Calculated properties

Crystal & Symmetry & System & Theory & Remark & Result & experiment \\
\hline
CuPN$_{2}$ & I$\bar{4}$2d, No. 122 & ε = -2.4% along [001], all other strain components zero & DFT (PBEsol) & - & mean electron effective mass 0.41 m_e & - \\
NbIr & P2/m & - & SCAN & - & calculated band gap 0.0 eV & NbIr (phase not stated): band gap = 0 eV (a metal, no gap) \\
Nb$_{4}$LiAlC$_{2}$ & P$\bar{6}$m2, No. 187 & - & optB88-vdW & doubtful: it includes the strain energy of another functional's geometry & formation energy -0.4 eV/atom & - \\
V$_{2}$MnPd$_{9}$ & P4/mmm, No. 123 & - & HSE06 hybrid DFT & - & calculated band gap 0.0 eV & - \\
molybdenum diphosphide (MoP$_{2}$) & C2/m, No. 12 & - & r2SCAN+SOC & - & density of states within about 0.2 eV of the Fermi level 0.220 states/eV per atom & - \\
ordered Cd$_{0.2}$Zn$_{0.8}$Se & I$\bar{4}$m2, No. 119 & - & HSE06 hybrid DFT & - & volume 24 Å³/atom & - \\
La$_{2}$SbSe & Fd$\bar{3}$m, No. 227 & - & r2SCAN meta-GGA & - & volume 32 Å³/atom & - \\
NiTa$_{2}$Cl$_{12}$ & P$\bar{1}$, No. 2 & -1.2% uniaxial deformation along [100] & r2SCAN+rVV10 & - & net magnetic moment 0.1 μB/atom & - \\
MgHfZrAg & P4mm, No. 99 & - & HSE06 hybrid DFT & - & density of states within about 0.2 eV of the Fermi level 0.235 states/eV per atom; mean Fermi velocity 6.798 10⁵ m/s & - \\
Al$_{3}$Ni$_{4}$ & I4/mmm, No. 139 & - & PET-OMat-S (machine-learned potential) & - & volume 12 Å³/atom & - \\
HfGe & Immm, No. 71 & - & DFT (PBEsol) & - & transverse speed of sound in a polycrystal 2.234 km/s; elastic Debye temperature 280.3 K & - \\
nickel monogermanide (NiGe) & P2$_{1}$3, No. 198 & - & r2SCAN meta-GGA & - & volume 13 Å³/atom & NiGe (Pnma): volume = 13.40 Å³/atom (diffraction) \\